Simulation summary

Task: estimate the r2SCAN result for NdInOSe2 (P4/nmm) (pressurized to 3 GPa).
Answer: average DOS within approximately ±0.2 eV of the Fermi level 0.905 states/eV per atom, electron spin polarization in an energy window around EF 95.33 % and largest atomic spin magnetic moment 2.708 μB

Task: estimate the PET-OMat-S (machine-learned potential) result for Ga5PAs3Sb (R3m) (uniaxially strained by +2.25% along [11-20]).
Answer: energy difference ΔE with respect to the unstrained lattice 3.324 meV per atom and uniaxial normal stress (compression negative) 1.909 GPa

Task: estimate the PBEsol result for LiNaZnS2 (C2/c).
Answer: ΔEf -1.0 eV atom⁻¹

Q: What does HSE06 give for Pd3AuSn2 (P-3m1)?
A: The theoretical bandgap is 0.0 eV.

Q: What does r2SCAN give for ScIn2AlN4 (P2/m)?
A: The a is 5.489 Å, the lattice constant b is 3.180 Å, the cell length c is 5.495 Å, the crystallographic density Dx is 6.563 g/cm³, the mean NN distance is 2.192 Å and the angle β between the conventional lattice vectors a and c is 109.4 °.

Task: estimate the r2SCAN result for CoSn (P21/m) (on the lattice of AuSn).
Answer: wavenumber of the lowest-lying optical phonon at the Brillouin zone centre (negative if imaginary) -179.2 cm^-1

Q: What does PBEsol give for SrO3 (Aea2) (remark: without LO-TO splitting)?
A: The top zone-centre optical mode is 916 cm^-1.

Q: What does LDA give for Pt4Pd (R-3m)?
A: The mean atomic volume is 15 Å3/atom.

Q: What does r2SCAN give for Ag4Cd2Si2Se7S (Pm)?
A: The ΔEf is -0.5 eV atom⁻¹.

Task: estimate the SevenNet-0 (machine-learned potential) result for LaRu2GeP (I4mm) (+2% (001) biaxial strain).
Answer: energy difference ΔE with respect to the unstrained lattice 8.578 meV per atom and average in-plane stress (σxx + σyy)/2 (tensile > 0) 3.596 GPa

Q: What does r²SCAN+D3(BJ) give for HfS2 (C2/m)?
A: The mean atomic volume is 22 Å3/atom.

Q: What does MACE-MPA-0 (machine-learned potential) give for Rb3AlGa2O6 (C2/m)?
A: The ΔEf is -1.9 eV atom⁻¹.

Q: What does rVV10 give for RhO2F6 (P-1)?
A: The wavenumber of the lowest-lying optical phonon at the Brillouin zone centre (negative if imaginary) is 62.65 cm^-1.

Q: What does HISS give for ZrRuRhGa (F-43m) (remark: without LO-TO splitting)?
A: The top zone-centre optical mode is 237 cm^-1.

Task: estimate the r2SCAN result for AuCu (I41/amd).
Answer: mean atomic volume 15 Å3/atom
Experimentally, AuCu (P4/mmm) has a volume of 14.39 Å³/atom (diffraction).

Task: estimate the HISS result for Sr2WCO6 (P-1) (remark: doubtful).
Answer: mh* (harmonic average over directions) 0.349 mₑ